Calculated properties

formula & space group & case & functional & remark & result & experiment \\
\hline
aluminium triiodide & - & ultrathin sheet & DFT-LDA & - & electron affinity 3.9 eV & - \\
VOS & Pmn21 & - & MACE-MPA-0 (machine-learned potential) & doubtful: it relaxed to a cell whose proportions differ from the given one's by over 8% & volume 15 Å³ per atom & - \\
h-BN & P63/mmc & - & rev-vdW-DF2 & - & lowest optical phonon at the zone centre (negative if imaginary) 36.13 cm⁻¹ & - \\
gamma-tritin tetranitride & - & - & GGA-PBEsol & without LO-TO splitting & highest zone-center phonon 717 cm⁻¹ & - \\
MoSTe & R3m & (0001) in-plane biaxial strain of -1.2% & PBE+D3(BJ) & - & energy relative to the unstrained cell 3.919 meV/atom; mean in-plane stress, positive in tension -2.613 GPa & - \\
Na3Cl2Br & P-6m2 & - & HSE06+D3(BJ) & - & computed smallest direct gap 5.225 eV & - \\
YSc5N6 & P2/m & - & LAK & doubtful: it includes the strain energy of another functional's geometry & formation energy -2.0 eV per atom & - \\
Cs$_2$VPbBr$_6$ & Fm-3m & - & PET-OMat-S (machine-learned potential) & without LO-TO splitting & highest zone-center phonon 183 cm⁻¹ & - \\
cubic spinel CuRh$_2$O$_4$ & - & - & GGA-PBE & - & largest spin moment on one atom 0.000 μB & CuRh2O4 (I41/amd): ordered moment 0.56 μB (for Cu, reduced by quantum fluctuations, at 4 K, by neutron diffraction, on a powder) \\
BaPbZr$_2$O$_6$ & Pmm2 & (001) in-plane biaxial strain of -1% & DFT-LDA & - & computed smallest direct gap 3.605 eV & - \\
GeSi$_3$C$_3$Sn & C2 & +4.5% (001) biaxial strain, out-of-plane dimension fixed & PBEsol0 & doubtful: the step to a band edge, which was taken from another method's bands, may not hold here & computed band gap 1.6 eV & - \\
Ga$_4$Al$_2$Sb$_2$PN$_3$ & Pm & - & GGA-PBE & - & density of states within about 0.4 eV of the Fermi level 0.221 states/eV per atom & - \\
Li2GeWO6 & P4/m & - & GGA-PBE & - & computed band gap 1.7 eV & - \\
ZrPtS$_4$ & C2/m & - & PET-OMAD-S+D3(BJ) (machine-learned potential) & - & shear modulus (Hill average) 19.97 GPa; Young's modulus (Hill average) 52.30 GPa; highest zone-centre vibration of the computed cell 359.0 cm⁻¹; energy relative to the P2/m order -11.79 meV/atom; Poisson's ratio (Hill average) 0.310 & - \\
Hf$_{2}$NbO$_{8}$W & Cm, #8 & - & r2SCAN+D3(BJ)-ATM & - & volume 13 Å³ per atom & - \\
RuCoNi2Si8 & P4mm & -1% biaxial strain in the (001) plane & PET-OMat-S (machine-learned potential) & - & energy relative to the unstrained cell 1.028 meV/atom; mean in-plane stress, positive in tension -1.250 GPa & - \\
K2NaScF6 & P4/mmm & +1.6% biaxial strain in the (110) plane & DFT-LDA & - & computed band gap 4.8 eV & - \\
NaMoO2 & R-3m & - & GGA-PBEsol & - & formation energy -1.7 eV per atom & - \\
AgFe2BiO4 & P4/nmm & - & r2SCAN meta-GGA & - & magnetic moment 0.0 μB per atom & - \\
La$_2$CoO$_4$ & I4/mmm & (001) in-plane biaxial strain of -1.2% & GGA-PBEsol & - & strain normal to the (001) plane 1.034 % & - \\
dicesium tin hexaiodide & Fm-3m & - & PET-OMAD-S+D3(BJ) (machine-learned potential) & without LO-TO splitting & highest zone-center phonon 167 cm⁻¹ & - \\
indium trifluoride & R-3c & - & GW (G0W0 from PBE) & - & computed smallest direct gap 7.470 eV & band gap 8.2 eV \\
CaMgCuO$_3$ & Imm2 & - & GGA-PBEsol & - & longest distance from Cu to its first shell of neighbours 1.951 Å & - \\
Ta$_3$Mo$_3$N$_4$ & P4mm & - & r2SCAN meta-GGA & - & density of states within about 0.2 eV of the Fermi level 0.304 states/eV per atom & - \\
η2-AlCu & - & +0.8% [100] uniaxial strain & GGA-PBEsol & - & lattice constant a 12.07 Å; lattice constant b 4.068 Å; lattice constant c 6.864 Å; density 5.457 g/cm³; mean distance to the nearest neighbour 2.453 Å; shortest distance from Cu to its first shell of neighbours 2.390 Å & unstrained AlCu (η, C2/m): density 5.31 g/cm³ \\
Na$_2$PtO$_2$ & Immm & (001) in-plane biaxial strain of +2.4% & GGA-PBEsol & - & computed smallest direct gap 1.611 eV & - \\
Cu$_2$InGaO$_4$ & P-3m1 & - & PBE+U+D3(BJ) & - & elastic constant C33 371.2 GPa; elastic constant C44 14.85 GPa; Poisson's ratio (Hill average) 0.370; longitudinal speed of sound in a polycrystal 5.414 km/s; transverse speed of sound in a polycrystal 2.461 km/s; elastic Debye temperature 354.8 K & - \\
Hf$_3$VCN$_3$ & Amm2 & moments aligned ferromagnetically & GGA-PBE & - & formation energy -1.4 eV per atom & - \\
LaYTaNbO$_8$ & P2 & - & MS2 & - & electron effective mass 2.29 electron masses & - \\
Y$_2$HfGeO$_7$ & Cm & - & GGA-PBEsol & without LO-TO splitting & highest zone-center phonon 888 cm⁻¹ & - \\
InGa$_6$YN$_8$ & P-42m & - & GGA-PBE & - & volume 13 Å³ per atom & - \\
TaMo$_3$S$_5$Te$_3$ & Pm & +0.8% [100] uniaxial strain & PBE+D3(BJ) & - & density of states within about 0.4 eV of the Fermi level 0.301 states/eV per atom; energy relative to the unstrained cell 0.476 meV/atom; uniaxial stress, positive in tension 1.154 GPa & - \\